Calculated properties

r²SCAN+rVV10 run on Pd20Sb7 (palladium antimonide) [#148], (0001)-oriented surface finished: work function = 4.73 eV
the study of a defect (r²SCAN, against HSE06's band edges) run on BeCdGe2As4 [#82], Br_i defect finished: defect formation energy (DFE) with EF at the center of the band gap, under defect-favoring growth conditions = 3.42 eV, interstitial formation energy at mid-gap (elemental reference) = 2.03 eV
r²SCAN+rVV10 run on intermetallic Er4PdHg [#216] finished: average volume per atom = 24.7 Å³ per atom
DD-r²SCANH with spin-orbit coupling run on Ba3V4O13 [C2/c] finished: calculated energy band gap = 6.06 eV
band alignment (HSE06, as a correction to r²SCAN) run on ZrSi2O6 (100) surface [#15], against: InP finished: barrier height for electron injection from InP (HSE06) = 1.37 eV, valence-band discontinuity ΔEv seen by holes from InP (HSE06 hybrid functional) = 4.06 eV, minimum band offset relative to InP (HSE06) = 1.37 eV
HSE06 run on Ag2PbHgTe3S [#8] finished: calculated energy band gap = 0.00 eV
optB86b-vdW run on LiZr3Te6 (lithium zirconium telluride) [#162] finished: average volume per atom = 28.1 Å³ per atom
r²SCAN+rVV10 run on MgCd2Te3 (magnesium cadmium telluride) [#119] finished: enthalpy of formation = -0.69 eV per atom
r²SCAN+rVV10 run on BaY2Se3 (barium yttrium selenide) [#164], neutral Vac_Se defect finished: M_tot(with vacancy) − M_tot(pristine) = 0.00 Bohr magnetons
r²SCAN+rVV10 run on Pd4Cu3Sb (palladium copper antimonide) [#123], (312)-oriented surface finished: work function = 4.70 eV
r²SCAN+rVV10 run on Rh7WSe36Cl24 [#1] (remark: the magnetic order is undecided) finished: net spin moment = 0.04 μB per atom
PET-MAD, by classical dynamics at 300 K run on ZrOsSi [Pnma], temperature: 1600 finished: coefficient of linear thermal expansion (CLTE) at 300 K from MD simulations using a universal machine-learning potential = 7.4 ×10⁻⁶ K⁻¹
r2SCAN run on hydroxylborite (Mg3(BO3)(OH)3) (remark: with most of the surface rearranged) finished: crystal elongation from the Wulff construction = 1.101, flatness of the equilibrium crystal habit = 1, relative area of the most exposed facet family in the Wulff construction = 59 %, weighted surface energy of the Wulff shape = 0.61 J/m2, nanoparticle formation energy (size 5 nm) = -2.256 eV per atom, Wulff crystal sphericity = 0.92
r²SCAN+rVV10 run on HgGa4Sb4Te [Cm] finished: density = 6.14 g/cm3, E_hull (compound itself excluded from the hull) = 15 meV per atom, energy of cohesion = 2.85 eV per atom
HSE06 run on thorium oxide selenide (ThOSe) [#129] finished: calculated smallest valence-to-conduction band separation at the same k-point = 1.57 eV, bandgap calculated with spin–orbit coupling (SOC) = 1.33 eV; vs expt.: band gap = 1.65 eV (single crystal, single-crystal optical absorption)
r2SCAN run on Ba2MgAsP [#12] finished: density = 4.32 g/cm3, E_hull (compound itself excluded from the hull) = 0 meV per atom, energy of cohesion = 3.64 eV per atom
r²SCAN+rVV10 run on intermetallic CeNi4Zn [#187] (remark: the magnetic order is undecided) finished: largest local moment = 0.34 Bohr magnetons, saturation magnetisation μ_0M_s = 0.02 T, absolute DOS spin polarization at EF = 24 %, FM stabilisation energy against the most favourable competing order = 2 meV per magnetic atom
r2SCAN run on ScV3O9 [P21/m], (10-2) surface finished: surface energy per unit area = 0.48 J/m2
r2SCAN run on Mo12NiSi3 [Pmmm], (212) surface finished: r2SCAN E_ads(NH3, molecular) = -1.39 eV
r2SCAN run on Pt2GaSi2 [P63/mmc], (10-10) surface finished: work function = 4.62 eV
PBEsol run on intermetallic Ni4Cu5 [#139] (remark: the magnetic order is undecided) finished: net spin moment = 0.06 μB per atom
r2SCAN run on CaTi2SnO6 (calcium titanium tin oxide) [#31] finished: enthalpy of formation = -2.92 eV per atom
r2SCAN run on strontium dioxide (SrO2) [#71] finished: enthalpy of formation = -2.08 eV per atom; vs expt.: SrO2 (tetragonal, I4/mmm): formation enthalpy = -633.5 kJ/mol (298 K)
r2SCAN run on spinel MgGa2O4 [Fd-3m], (311) surface (remark: may be polar) finished: surface energy per unit area = 1.66 J/m2
HSE06 run on Y2ScN3 (yttrium scandium nitride) [#164] finished: calculated smallest valence-to-conduction band separation at the same k-point = 1.64 eV
r²SCAN+rVV10 run on ZnGeBiAs [#160] finished: density = 6.49 g/cm3, E_hull (compound itself excluded from the hull) = 266 meV per atom, energy of cohesion = 2.69 eV per atom, density of states at the Fermi energy = 0.34 per eV per atom
HSE06 run on Lu16NbV15O64 (lutetium niobium vanadium oxide) [#119] finished: calculated energy band gap = 4.53 eV
r2SCAN run on CdGa4Sb4Se (100) surface [#44] finished: surface energy per unit area = 0.53 J/m2
HSE06, as a correction to r²SCAN+U+rVV10 run on BaNi2(AsO4)2 (0001) surface [#148] finished: IP_HSE06 = 5.92 eV, EA (HSE06, most stable surface) = 1.01 eV
r2SCAN run on Hf2Ni3Cu4 [C2/m] finished: net spin moment = 0.00 μB per atom
r2SCAN run on Cu2ZnTiSe4 [Pmn21] finished: average volume per atom = 22.0 Å³ per atom
HSE06 run on Ba6SrHf(BO3)6 [#148] finished: calculated smallest valence-to-conduction band separation at the same k-point = 6.28 eV